Simulation summary

* Lu2NiZnO6 [C2/m]: vdW-DF-cx electron effective mass 1.65 m₀
* ordered Rb0.5K0.5CO [Cmcm], -3% uniaxial strain along [010]: TASK electron effective mass 0.73 m₀
* Al5In2P3As4 [R3m], at 1 GPa: r2SCAN electron effective mass 0.33 m₀
* AgLiB2S4 [I-4], +1.12% shear strain between [110] and [001]: PBEsol electron effective mass 0.45 m₀
* C14H12N2S4 [P-1]: r2SCAN (remark: doubtful) electron effective mass 2.20 m₀
* BiCsSSe [R3m]: r2SCAN+SOC electron effective mass 0.25 m₀
* Pb2GeCl6 [R-3m]: LDA electron effective mass 0.71 m₀
* ordered CaHf0.25Zr0.75S3 [Pm]: PBEsol electron effective mass 0.50 m₀
* ZnGaInO4 [R3m]: r2SCAN electron effective mass 0.22 m₀ [measured: ZnGaInO4 (R-3m): electron mass = 0.2 m_e (Seebeck coefficient against carrier density)]
* trigonal Se [P3121], +1.5% shear strain between [11-20] and [0001]: mBJ electron effective mass 0.43 m₀
* Al2AuAgS4 [P222_1]: LDA electron effective mass 0.18 m₀
* MgB4 [Pnma], +2.4% biaxial strain in the (001) plane: mBJ electron effective mass 0.47 m₀
* HfO3 [Cmcm]: optB88-vdW electron effective mass 1.02 m₀
* ScBiS3 [R3c], +2% biaxial strain in the (0001) plane: vdW-DF2 (remark: doubtful) electron effective mass 0.91 m₀
* beta-acetonitrile (C2H3N), at 1 GPa: PBEsol+D3(BJ) electron effective mass 1.01 m₀
* ordered W0.75Mo0.25O3 [Pmmm], -0.8% biaxial strain in the (010) plane: r2SCAN (remark: doubtful) electron effective mass 0.26 m₀
* SnZn6SSe6 [R3m]: HISS electron effective mass 0.19 m₀
* ordered Cd0.5Zn0.5Te [Pna2_1], -3.6% uniaxial strain along [001], other dimensions held: mBJ electron effective mass 0.19 m₀
* C2H6S2 [P2_12_12_1], +1.5% shear strain between [100] and [010]: HISS electron effective mass 1.38 m₀
* HSbS2 [C2/m]: rev-vdW-DF2 electron effective mass 0.41 m₀
* NbSe2Cl2, 2D slab, +2% uniaxial strain in its plane, at right angles to a shortest lattice vector, other dimensions held: HSE06 electron effective mass 1.40 m₀
* MgWN2 [P63/mmc], +2% biaxial strain in the (0001) plane, other dimensions held: r2SCAN (remark: doubtful: two programs disagree under PBEsol) electron effective mass 0.46 m₀
* Li3N [P6/mmm], +1.2% biaxial strain in the (0001) plane: LDA (remark: doubtful) electron effective mass 0.37 m₀
* MgSc2Se2Te2 [C2], on the lattice of MgAl2Se2Te2: HSE03 electron effective mass 1.15 m₀
* Zn2MgCl6 [C2/m]: vdW-DF-cx electron effective mass 0.45 m₀
* wurtzite LiBr, at 4.5 GPa: LDA electron effective mass 0.38 m₀
* C28H32CdO9 [C2], at 3 GPa: LDA electron effective mass 2.60 m₀
* CO2-III [Cmce], at 2 GPa: LDA electron effective mass 1.22 m₀
* hexagonal close-packed Ar: LDA electron effective mass 0.50 m₀ [measured: Ar (solid, Fm-3m): electron mass = 0.45 m_e (from Wannier series of CH3I impurity, impurity exciton spectra)]
* ZnBa3As2O [P4/mmm], at 2 GPa: GLLB-SC electron effective mass 0.44 m₀
* Na2Nb2Se3O [P3m1]: PBEsol electron effective mass 0.60 m₀
* MgTiO3 [R32], R32 order with 12% unlike pairs: PBEsol (remark: doubtful) electron effective mass 3.38 m₀